{"formula": "ordered Rb0.5K0.5PbI3", "sg": "No. 123", "xc": "DFT-PBEsol", "formation energy [eV per atom]": -1.07}
{"formula": "Co3O4", "sg": "Fd-3m", "case": "at 4.5 GPa", "xc": "DFT-HSE06", "remark": "doubtful: the step to a band edge, which was taken from another method's bands, may not hold here", "calculated smallest direct gap [eV]": 3.032}
{"formula": "niobium carbide", "sg": "No. 216", "case": "+0.75% [111] uniaxial strain", "xc": "DFT-r2SCAN", "volume [Å³ per atom]": 14.4, "experimental value": "unstrained NbC (Fm-3m): volume 11.16 Å³/atom (diffraction)"}
{"formula": "Co-Ni-Cu compound CoNiCu", "sg": "No. 5", "case": "-4.5% equibiaxial strain in (010)", "xc": "AM05", "density of states within about 0.2 eV of the Fermi level [states/eV per atom]": 1.143, "spin polarisation near the Fermi level [%]": -71.80, "largest spin moment on one atom [μB]": 1.509, "energy relative to the unstrained cell [meV/atom]": 60.72, "mean in-plane stress, positive in tension [GPa]": -20.23}
{"formula": "TiNbN2 (titanium niobium nitride)", "sg": "No. 123", "case": "uniaxial [001] strain of +1.6%, laterally clamped", "xc": "DFT-PBEsol", "mean distance to the nearest neighbour [Å]": 2.153, "shortest distance from Ti to its first shell of neighbours [Å]": 2.153, "longest distance from Ti to its first shell of neighbours [Å]": 2.180}
{"formula": "ordered Ba0.5Sr0.5TiO3", "sg": "No. 123", "xc": "SevenNet-0+D3(BJ) (machine-learned potential)", "formation energy [eV per atom]": -3.25}
{"formula": "BaHg2PAs", "sg": "No. 99", "case": "keeping the BaSn2PAs lattice", "xc": "DFT-r2SCAN", "remark": "doubtful", "density of states within about 0.2 eV of the Fermi level [states/eV per atom]": 0.584}
{"formula": "NaLaZr2O6 (sodium lanthanum zirconium oxide)", "sg": "No. 51", "xc": "rev-vdW-DF2", "calculated smallest direct gap [eV]": 3.612}